Simulation summary

Crystal; Symmetry; Case; Theory; Remark; Result; measured
M'-yttrium tantalate; P2/c; +2% equibiaxial strain in (100); HSE06+BSE; doubtful: the result may have an error that comes from the set-up or the analysis; energy of the lowest bright exciton 5.151 eV; -
CuTlTe₂; I4̄2d; -; r2SCAN; -; density of states within about 0.2 eV of the Fermi level 0.080 states/eV per atom; -
β-molybdenum diboride; -; 10 GPa; PET-MAD-S 1.6 (machine-learned potential); -; lowest optical phonon at the zone centre (negative if imaginary) 192.5 cm⁻¹; -
Ca₂La₄In₂SO; I4/mmm; -; SG4; -; calculated band gap 0.0 eV; -
Cs2KRbPt2C4; Cm; -1% biaxial strain in the (010) plane; HSE06; -; volume 27 Å³/atom; -
La₂Rh₆BC; Fm3̄m; -; r2SCAN; -; bulk modulus 184 GPa; -
SrBaPCl; P3m1; -; LDA; -; formation energy -1.7 eV/atom; -
PbSc2RuO6; R3; +1% biaxial strain in the (0001) plane; PBEsol; -; lowest optical phonon at the zone centre (negative if imaginary) 67.27 cm⁻¹; -
Ni₉CdIn₂; P3̄m1; -; LDA; doubtful: it includes the strain energy of another functional's geometry; formation energy 0.0 eV/atom; -
CsMgAgTe2; I-4m2; -; SCAN; -; calculated band gap 2.1 eV; -
ZrPdNiGe; F4̄3m; -; SevenNet-0 (machine-learned potential); -; formation energy -0.6 eV/atom; -
hafnon (hafnium silicate); -; +2% equibiaxial strain in (100); HSE06; -; calculated band gap 7.0 eV; unstrained HfSiO4 (amorphous): band gap = 6.0 eV
CrMo₃Ru₂; R3̄m; -1.2% equibiaxial strain in (112̄0); PBEsol; -; volume 14 Å³/atom; -
SrCuBi; P63/mmc; -; SCAN; -; formation energy -0.6 eV/atom; -
cuprous oxide; Pn3̄m; +0.75% strain applied along the [111] axis; PET-OMAD-S (machine-learned potential); -; volume 13 Å³/atom; unstrained Cu2O (Pn-3m): volume = 12.97 Å³/atom (diffraction)
CsGaSe₂; C2; -; DD-PBE0; -; calculated band gap 4.3 eV; -